Computed values

Calculations on HgTaPd in P4/nmm, tetragonal with r2SCAN yield an average volume per atom of 18.4 Å³/atom.

Calculations on Ag3AsS4 in Pmn21 with r2SCANh+SOC yield a calculated min. direct gap of 1.552 eV.

Calculations on Ca2AlGaSb2O10 in C2 with MACE-MPA-0 (machine-learned potential) yield an average volume per atom of 13.1 Å³/atom.

Calculations on CuGaSeTe in I212121 (+2.4% biaxial strain in the (100) plane) with PBEsol (remark: without LO-TO splitting) yield a top zone-centre optical mode of 216 cm-1.

With r2SCAN, we obtain for Cu2ZnSnS4 in P-42m, tetragonal (remark: without LO-TO splitting) a top zone-centre optical mode of 329 cm-1. As measured, Cu2ZnSnS4 (I-4) has a highest zone-centre phonon of 352 cm⁻¹ (single crystal, polarised Raman scattering).

Calculations on 1T-PtTe2 (+0.75% shear strain between [1-100] and [11-20]) with HSE06 (remark: without LO-TO splitting) yield a top zone-centre optical mode of 177 cm-1.

With r2SCAN, we obtain for TiCu5 in Cmmm, orthorhombic a N(E) within ~0.2 eV of EF of 0.701 states/eV per atom.

Calculations on Al4N3P in P-43m, cubic (+0.75% biaxial strain in the (001) plane) with r2SCAN yield a lowest zone-center optical phonon frequency (negative if imaginary) of 253.2 cm-1, a κl,avg (300 K) of 67.42 W/m·K, a lattice thermal conductivity perpendicular to the c axis at 300 K of 68.14 W/m·K, a c-axis lattice thermal conductivity at 300 K of 65.98 W/m·K and an isotropic average of the lattice thermal conductivity tensor at 300 K in the absence of isotopic disorder of 67.43 W/m·K.

Calculations on MnPSe4 in P-1, triclinic with r2SCAN+rVV10 yield a magnetization M of 0.40 Bohr magnetons per atom.

With r2SCAN+D3(BJ)-ATM, we obtain for ordered AuGa0.5Al0.5O2 in Pmma, orthorhombic a calculated energy band gap of 0.65 eV.

Calculations on SrMgPtGe2 in I-4m2, tetragonal with PET-MAD-S 1.6 (machine-learned potential) (remark: without LO-TO splitting) yield a top zone-centre optical mode of 286 cm-1.

With AM05+U, we obtain for CdZn3S2Se2 in P3m1 a calculated energy band gap of 1.59 eV.

Calculations on ordered PbSnS0.5Se1.5 in Pmm2, orthorhombic with PBEsol yield a lowest zone-center optical phonon frequency (negative if imaginary) of -89.66 cm-1.

With rSCAN, we obtain for RbTaOI2Br2 in C2 (remark: doubtful) an effective mass of electrons of 1.23 m₀.

With OFR2, we obtain for ZrOSe in P4/nmm, tetragonal an average volume per atom of 14.7 Å³/atom.

Calculations on Ba6Te2S3Se in C2 with MS0 yield a calculated energy band gap of 2.25 eV.